First-principles data

* InAlSbAs(112̄0) in P3m1, t_film = 6.6 Å: PBEsol0 ionization potential 5.9 eV
* PdF2 in Pa-3, (001) surface, 5.3 Å film: DFT-PBE (remark: doubtful: the cells may differ in a second way, such as a distortion that only some of them made, so their differences needn't come from the stated change) calculated smallest direct gap 0.429 eV
* β-gallium(II) sulfide, nanosheet, 2 layers thick: MACE-MPA-0+D3(BJ) (machine-learned potential) cleavage energy 0.3 J/m2
* orthorhombic SiS2 in Ibam: PBE+D3 calculated widest gap near the Fermi level 2.596 eV, calculated gap between filled and empty levels 2.596 eV
* Sr2PdO3 in Immm, (001) surface, 6.4 Å film: rev-vdW-DF2 electron affinity 2.9 eV
* Al2PAs in P-4m2, neutral As-on-Al antisite, 32-atom cell, from the pure elements: DFT-r2SCAN (remark: doubtful: it includes the strain energy of another functional's geometry) formation energy 2.8 eV
* Sb2ScFeO6 in R3m: WC (remark: not the ground state; doubtful: it includes the strain energy of another functional's geometry) formation energy -1.8 eV/atom
* NbSbO₅ in Cc, Vac_{Nb} (q = 0) defect, 28-site supercell: AM05 net spin moment of the cell 5 μB, largest spin moment on one atom 1.171 μB
* Mg₅ZnO₆ in Cmmm: MACE-MPA-0+D3(BJ) (machine-learned potential) formation energy -2.7 eV/atom
* WMoS2Se2 in Cm, sheet, 2 layers: HSE06@PBE calculated band gap 1.8 eV [experiment: WMoS2Se2 (alloy, P63/mmc): optical gap 1.74 eV (nanostructure, UV-Vis absorbance)]
* gallium phosphide(110), t_film = 11.7 Å: WC (remark: doubtful: it includes the strain energy of another functional's geometry) surface energy 0.9 J/m2 [experiment: surface energy 1.9 J/m² (zinc-blende, (110) face)]
* titanium nitride(001), t_film = 4.2 Å: PW91 (remark: doubtful: it includes the strain energy of another functional's geometry) surface energy 1.3 J/m2
* silver, slab cut parallel to the (0001) plane, about 7 Å thick, with nickel in place of the outermost silver: DFT-PBEsol work function 4.5 eV
* PdAu₂ in I4/mmm: DFT-r2SCAN (remark: doubtful: it includes the strain energy of another functional's geometry) formation energy -0.1 eV/atom
* AuAg in Pmmn, (010) surface, 10.1 Å film: DFT-PBEsol surface energy 1.1 J/m2
* Pd₃PtTe₄(101̄0) in P3̄m1, t_film = 10.8 Å: DFT-r2SCAN calculated band gap 0.0 eV
* antimony selenide in Pnma: RPBE+D3 calculated band gap 0.8 eV [experiment: band gap 1.2 eV (orthorhombic, 0 K, approximate)]
* B20 manganese monosilicide, Si_{Mn} (q = 0) defect, 32-site supercell: DFT (LDA) density of states within about 0.4 eV of the Fermi level 0.862 states/eV per atom, spin polarisation near the Fermi level -12.04 %, net spin moment of the cell 9.685 μB, largest spin moment on one atom 0.722 μB
* palladium diphosphide(001) in C2/c, t_film = 12.4 Å: PET-OMat-S (machine-learned potential) surface energy 1.4 J/m2
* tantalum, slab cut parallel to the (110) plane, about 9 Å thick, with niobium in place of the outermost tantalum: DFT-PBE work function 4.5 eV
* LaCuSi in P6₃/mmc: DFT-PBEsol lattice constant a 4.194 Å, lattice constant c 8.163 Å [experiment: a = 4.265, c = 8.154 Å (diffraction)]
* Mg3ZnO4 in Pm-3m, Ag substituting for Zn, 1 in 4: DFT-PBE (remark: doubtful) net spin moment of the cell 0.408 μB, largest spin moment on one atom 0.133 μB
* MnP-type rhodium germanide(001), t_film = 9.7 Å: r2SCAN+SOC density of states within about 0.2 eV of the Fermi level 0.499 states/eV per atom
* ordered Ta₀.₅Nb₀.₅Co₃ in P4/mmm, Cu_{Co} defect (next to 8 Co and 4 Ta), x_Cu = 4.17%: DFT-PBE lattice constant a 3.652 Å, lattice constant c 7.220 Å, mean distance from the doped site to its 12 nearest neighbours 2.593 Å, change in volume per atom 0.470 %